Mn2BaSb2 (101) (space group I4/mmm), thickness t = 8.4 Å by r2SCAN (remark: not the ground state) → density of states within about 0.2 eV of the Fermi energy 0.405 states/eV per atom, electron spin polarization in an energy window around EF -7.94 %, max. atomic spin moment ms 3.511 μ_B
Ge2SiN4 (space group Pm), neutral N vacancy (site 8 of 8), 28-atom cell, from the pure elements by LDA (remark: doubtful: it includes the strain energy of another functional's geometry) → formation energy 2.9 eV
In6N5P (space group P3m1) by LDA → density of states within about 0.4 eV of the Fermi energy 0.064 states/eV per atom
Al7Mg (space group P-6m2) by PBE → density of states within about 0.4 eV of the Fermi energy 0.400 states/eV per atom, highest phonon frequency at q = 0 for the cell used in the calculation 319.2 1/cm, enthalpy of mixing ΔH_mix with respect to pure P63/mmc magnesium and P63/mmc aluminum 6.140 meV/atom
β-elemental tin (001), thickness t = 8.7 Å by LDA (remark: doubtful) → density of states within about 0.2 eV of the Fermi energy 0.499 states/eV per atom
TiHfN (010) (space group Cmmm), thickness t = 11.2 Å by PBEsol → density of states within about 0.2 eV of the Fermi energy 0.823 states/eV per atom
WTaN2 (100) (space group Imm2), thickness t = 4.4 Å by PBE → E_surf 2.5 J/m²
TiHf3S4Se4 (space group P3m1), neutral Se monovacancy (site 1 of 4), 48-atom supercell by PBE (remark: doubtful: the moment doesn't fit the electron count, so bands are partly filled on this k-mesh) → total spin magnetic moment of the cell 1.238 μ_B, max. atomic spin moment ms 0.412 μ_B
InNi3 (space group Pm-3m) by PET-OMat-S (machine-learned potential) → V/N 13 Å3/atom
Ta2Se3S (space group P3m1), neutral S monovacancy, 24-atom supercell by PBE+D3(BJ) → density of states within about 0.4 eV of the Fermi energy 0.480 states/eV per atom
NaSb (001) (space group P2_1/c), thickness t = 16.7 Å by PBEsol (remark: doubtful: it includes the strain energy of another functional's geometry) → E_surf 0.3 J/m²
β-Ge3N4 (space group P63/m), neutral Ge vacancy, 28-atom cell by PBEsol → average outward breathing displacement of the defect's nearest neighbours 0.005 Å, maximum atomic displacement in the host lattice 0.372 Å
gallium(III) antimonide-I (110), thickness t = 10.8 Å by r2SCAN → electron affinity 4.0 eV [measured: electron affinity 4.06 eV (single crystal, (110) face, photoelectric threshold minus gap)]
Sn2S3Se (space group Pm), nanosheet, 2-layer stack by PBEsol+D3(BJ) (remark: doubtful: it includes the strain energy of another functional's geometry) → cleaving energy 0.6 J/m²
HgK4P2 (11-20) (space group R-3m), thickness t = 11.2 Å by r2SCAN → ionisation energy 2.7 eV
Ru2ThB2 (001) (space group Fddd), thickness t = 7.5 Å by PBEsol → density of states within about 0.2 eV of the Fermi energy 0.581 states/eV per atom
Au3RbSe2 (space group P-3m1) by PBEsol (remark: doubtful) → c 5.332 Å [measured: c = 5.224 Å (single crystal, single-crystal diffraction)]
Mo2SSe3 (space group P-1), neutral Mo self-interstitial, relative to the pure elements, supercell of 24 atoms by optB88-vdW (remark: doubtful: it includes the strain energy of another functional's geometry) → formation energy 5.2 eV
matlockite (PbFCl) (space group P4/nmm), (100) surface, 10.2 Å film by HSE06@PBE → calculated lowest direct bandgap 4.631 eV [measured: bulk PbFCl (P4/nmm): band gap 5.2 eV (single crystal, reflection spectroscopy)]
PtNiGe2 (space group Pmc21), (010) surface, 6.0 Å film by PBEsol → electron work function 4.8 eV
2H-tantalum disulphide (space group P6_3/mmc), nanosheet, 2-layer stack by LDA → cleaving energy 0.4 J/m²
alpha-quartz germanium(IV) oxide (0001) (space group P3_121), thickness t = 7.5 Å by LDA → electron affinity 5.5 eV
Mn2CsP2 (space group I4/mmm) by PBE → density of states within about 0.2 eV of the Fermi energy 0.649 states/eV per atom, electron spin polarization in an energy window around EF -67.19 %, max. atomic spin moment ms 1.845 μ_B [measured: ordered moment 2.94 μB (for Mn, at 3.5 K, by neutron diffraction, on a powder)]
GeBiSbSe4 (space group R3m), neutral Se monovacancy (next to 3 Sb), relative to the pure elements, supercell of 28 atoms by rev-vdW-DF2 → formation energy 1.6 eV